Simulation summary

When tetragonal KLaZrSnO₆ (P4̄2c, No. 112) is calculated with DFT-r2SCAN, the V/N is 13.6 Å3/atom.

We ran DFT-r2SCAN on arsenopyrite-type rhodium diantimonide (+2.4% uniaxial strain along [100]) and found that its strain energy is 6.021 meV/atom and its axial stress under uniaxial loading (tensile positive) is 3.696 GPa.

When trigonal Ti₃NbZn₈ (P3m1, No. 156) is calculated with optPBE-vdW, the D(E) averaged from about 0.4 eV below to about 0.4 eV above E_F is 0.798 states/eV per atom, the spin polarization ratio near the Fermi energy is -12.55 % and the maximum site-projected spin moment is 0.936 μ_B.

When rhombohedral MgPb₃S₃Se (R3m, No. 160) (+4.5% biaxial strain in the (0001) plane) is calculated with TASK, the calculated bandgap is 1.71 eV.

When rhombohedral Ag₃TiF₇ (R3m, No. 160) is calculated with DFT-r2SCAN, the formation energy per atom is -2.32 eV per atom.

We ran MS2 on monoclinic K₂SnSeTe (P2₁/m, No. 11) and found that its median energy of optical transitions is 3.173 eV.

We ran DFT-PBEsol on cubic IrMn₇ (Fm3̄m, No. 225) (-0.5% uniaxial strain along [001]) and found that its V/N is 10.9 Å3/atom.

We ran r²SCAN0 on ScGaNb2O8 (P-1) (+4.5% biaxial strain in the (010) plane, other dimensions held) and found that its calculated bandgap is 5.41 eV.

We ran r²SCAN+D3(BJ) on TiNb2S2Se4 (P3m1) and found that its V/N is 21.7 Å3/atom.

When Ba5Sr3Ca2Zn2 (I4mm) (I4mm order with 53% unlike pairs) is calculated with r²SCAN+SOC (remark: doubtful: it includes the strain energy of another functional's geometry), the formation energy per atom is -0.04 eV per atom.

We ran WC on Mn2ZnGa (P4/mmm) and found that its D(E) averaged from about 0.2 eV below to about 0.2 eV above E_F is 0.533 states/eV per atom, its mean Fermi speed is 3.836 10⁵ m/s, its spin polarization ratio near the Fermi energy is -32.11 % and its maximum site-projected spin moment is 2.590 μ_B.

We ran SOGGA11 on rhombohedral Zr₂AuAl₃ (R3̄m, No. 166) and found that its D(E) averaged from about 0.2 eV below to about 0.2 eV above E_F is 0.724 states/eV per atom.

When MnCoP (P4/nmm) is calculated with r²SCAN+rVV10, the calculated bandgap is 0.00 eV.

When orthorhombic ZrNiSi₃ (Cmmm, No. 65) is calculated with PET-OMat-S (machine-learned potential), the lowest optical phonon frequency at Γ (imaginary shown as negative) is 69.72 cm^-1.

We ran DFT (LDA) on rhombohedral barium chromate(V) (R3̄m, No. 166) (+1.5% biaxial strain in the (10-10) plane) and found that its V/N is 15.0 Å3/atom. Experiment gives unstrained Ba3Cr2O8 (R-3m) a volume of 15.68 Å³/atom (296 K, diffraction).

We ran r²SCAN+rVV10 on monoclinic MoPt₂Se₆ (C2/m, No. 12) and found that its D(E) averaged from about 0.2 eV below to about 0.2 eV above E_F is 0.310 states/eV per atom, its spin polarization ratio near the Fermi energy is 72.48 % and its maximum site-projected spin moment is 1.979 μ_B.

When tetragonal CuSnOS (P4/nmm, No. 129) is calculated with TM (remark: doubtful: it includes the strain energy of another functional's geometry), the formation energy per atom is -0.56 eV per atom.

When tetragonal La₂Li₃AlGa₄ (P4̄m2, No. 115) is calculated with DFT-HSE06, the calculated bandgap is 0.00 eV.

We ran DD-r²SCANH on rhombohedral Ga₄B₃Sb₇ (R3, No. 146) and found that its calculated bandgap is 1.02 eV.

We ran rev-vdW-DF2 on cubic BaSrZrTiO₆ (F4̄3m, No. 216) (+4.5% uniaxial strain along [001]) and found that its electron effective mass is 0.62 m0.

When orthorhombic Ti₃TaNb₂GeSi₂ (Amm2, No. 38) is calculated with DFT-PBEsol, the formation energy per atom is -0.67 eV per atom.

We ran DFT-HSE06 on tetragonal Hf₃Ru₂Ni (I4/mmm, No. 139) (I4/mmm order with 67% unlike pairs) and found that its calculated bandgap is 0.00 eV.

When trigonal Ga₆N₂P₃As (P3m1, No. 156) (+4.5% shear strain between [1-100] and [0001]) is calculated with PET-OMAD-S (machine-learned potential), the strain energy is 4.630 meV/atom and the shear stress σ_s is 1.820 GPa.

When orthorhombic silver(I) tricyanomethanide (Ima2, No. 46) is calculated with B1WC, the calculated bandgap is 4.64 eV.

When Au5NiBi (P4/mmm) is calculated with DFT-PBEsol, the lowest optical phonon frequency at Γ (imaginary shown as negative) is 46.97 cm^-1.

When rhombohedral W₆Ni₇ (R3̄m, No. 166) (+1.5% biaxial strain in the (0001) plane, other dimensions held) is calculated with DFT-r2SCAN, the average nearest-neighbor distance ⟨d_NN⟩ is 2.489 Å, the shortest bond length from Ni to its first coordination sphere is 2.381 Å and the longest Ni–X distance (X = first-shell neighbor) is 2.896 Å.

We ran r²SCAN+rVV10 on Co4ZnIn3 (P4/mmm) and found that its formation energy per atom is 0.20 eV per atom.

We ran DFT-r2SCAN on orthorhombic Ca₄Ga₃Ge (Pmm2, No. 25) and found that its calculated bandgap is 0.00 eV.

When hexagonal Zr₆NiIn₂ (P6̄2m, No. 189) is calculated with DFT-PBEsol, the D(E) averaged from about 0.2 eV below to about 0.2 eV above E_F is 1.279 states/eV per atom.

We ran PET-OMat-S (machine-learned potential) on monoclinic In₅GaAs₂Sb₄ (Cm, No. 8) (+1% biaxial strain in the (010) plane) and found that its strain energy is 1.678 meV/atom and its average in-plane stress (tensile positive) is 0.801 GPa.

We ran r²SCAN+D3(BJ) on monoclinic AlSBr (C2/m, No. 12) and found that its formation energy per atom is -1.38 eV per atom.

When trigonal iron triiodide (P3̄1m, No. 162) is calculated with r²SCAN+rVV10, the volumetric mass density is 5.167 g/cm3, the average nearest-neighbor distance ⟨d_NN⟩ is 2.766 Å, the unit-cell edge length a is 6.937 Å, the c-axis length is 6.734 Å and the mean Fe-site bond distance (CN = 6) is 2.766 Å.